Simulation summary

crystal	space group	case	lab value	theory	volume [Å³/atom]
(SCl3)(SO3Cl)	P3m1	-	-	r2SCAN+D4	23.8
Br₆Hg₂Pt	P1̄	-	-	r2SCAN+rVV10	28.4
CoGa₃Zn	R3̄m	-	-	r2SCAN	16.6
BaCrO₃	I4/mcm	-	-	r2SCAN	12.0
FeGe₂HfRu₄	I4₁/amd	-	-	PBE	14.4
B₂Co₅Ti₃	P4/mbm	treated as non-magnetic	B2Co5Ti3 (P4/mbm): volume 10.95 Å³/atom (diffraction)	r2SCAN	10.6
half-Heusler BiLiMg	-	-	-	HSEsol	25.1
BHS	P3m1	-	-	r2SCAN	13.6
BaClLuO₂	Cmcm	-	-	r2SCAN	19.8
Ga₄Ni₅	R3̄	treated as non-magnetic	-	r2SCAN	11.8
Co₂La₃Sn₇	Cmmm	-	volume 24.28 Å³/atom (diffraction)	PBE	25.0
B8O11Cl2	Cmc21	-	-	r2SCAN+rVV10	8.8